SnGeSi4(100) in I-4m2, #119, 4.0 Å layer with hydrogen surface passivation by DFT (PBEsol) → computed band gap Eg 1.47 eV
YTi2Ir2, (100) film, about 8 Å thick (on the ordered crystal's own axes), with Pt for the outermost Ir by hybrid DFT (HSE06) → computed band gap Eg 0.00 eV
Hf5Zn3 in P4/mmm, #123 by hybrid DFT (HSE06) → computed band gap Eg 0.00 eV
V8Ga4BC3 in R3m, #160 by MS-B86bl → computed band gap Eg 0.00 eV
manganese disulfide in P-3m1, #164 by r2SCAN+rVV10 → computed band gap Eg 0.22 eV [experiment: MnS2 (Pa-3): band gap 2.0 eV (approximate value quoted from Zhou et al.)]
Ir2Cu3(10-11) in R-3m, #166, d_slab = 4.6 Å by hybrid DFT (HSE06) → computed band gap Eg 0.00 eV
Mn2SnS6 in C2/m, #12 by hybrid DFT (HSE06) → computed band gap Eg 0.54 eV
Sr2P(11-20) in R-3m, #166, d_slab = 8.9 Å by hybrid DFT (HSE06) (remark: doubtful: the gap is so narrow that the bands may be crossed or inverted) → computed band gap Eg 0.10 eV